DFT results

Task: estimate the GGA-PBEsol result for rhombohedral lanthanum aluminate (space group R$\bar{3}$c, no. 167) (applied [1$\bar{1}$00]–[11$\bar{2}$0] shear of +0.75%).
Answer: mean electronic relative permittivity 4.780 and long-wavelength refractive index (mean over directions) 2.186
As measured, unstrained LaAlO3 (R-3c) has a refractive index of 2 (single crystal, at 611 nm). As measured, unstrained LaAlO3 (perovskite, R-3c) has an electronic permittivity of 4.51 (single crystal, FTIR reflectivity with factorized TO-LO fit).

Task: estimate the HSE result for Ba$_3$Sr$_3$P$_3$ICl$_2$ (space group Cm, no. 8) (under biaxial strain of -1.2% in the (001) plane) (remark: without LO-TO splitting).
Answer: highest zone-center phonon frequency 253 cm⁻¹

Q: What does DFT-LDA give for Sr4NBiO (space group I4mm)?
A: The volume is 25.7 Å³ per atom.

Task: estimate the r²SCAN result for Y$_5$Zn (space group P4/mmm, no. 123).
Answer: volume 29.9 Å³ per atom

Q: What does r²SCAN give for WNbMo$_6$ (space group Amm2, no. 38)?
A: The resistivity at 300 K is 5.0 μΩ cm.

Q: What does PET-OMat-S (machine-learned potential) give for TaNb$_3$VN$_5$ (space group P3m1, no. 156) (remark: without LO-TO splitting)?
A: The highest zone-center phonon frequency is 658 cm⁻¹.

Task: estimate the r²SCAN result for Y$_4$Te$_3$S$_4$ (space group C2/m, no. 12) (applied [100]–[010] shear of +1.2%).
Answer: lowest optical phonon at the zone centre (negative if imaginary) 14.22 cm⁻¹, mean electronic relative permittivity 7.440 and long-wavelength refractive index (mean over directions) 2.728

Q: What does PBEsol+D3(BJ) give for HSbS$_2$ (space group C2/m, no. 12)?
A: The formation energy is -0.34 eV per atom.

Q: What does GGA-PBEsol give for Pb$_3$Hf$_2$O$_7$ (space group I4/mmm, no. 139) (remark: without LO-TO splitting)?
A: The highest zone-center phonon frequency is 709 cm⁻¹.

Task: estimate the PET-OMAD-S (machine-learned potential) result for TiNb (space group Fd$\bar{3}$m, no. 227).
Answer: shear modulus (Hill average) 11.05 GPa, Young's modulus (Hill average) 32.17 GPa, elastic constant C11 140.0 GPa, elastic constant C12 111.3 GPa, elastic constant C44 9.26 GPa and Poisson's ratio (Hill average) 0.456
Experimentally, Ti0.5Nb0.5 (alloy, β, Im-3m) has a Young's modulus of 85 GPa (polycrystal, annealed 800 C, water quenched).

Q: What does GGA-PBEsol give for BeCu$_2$SiS$_4$ (space group I$\bar{4}$2m, no. 121)?
A: The formation energy is -0.64 eV per atom.

Q: What does r²SCAN give for Zr6Ti4AgAu (space group I4/mmm)?
A: The formation energy is -0.09 eV per atom.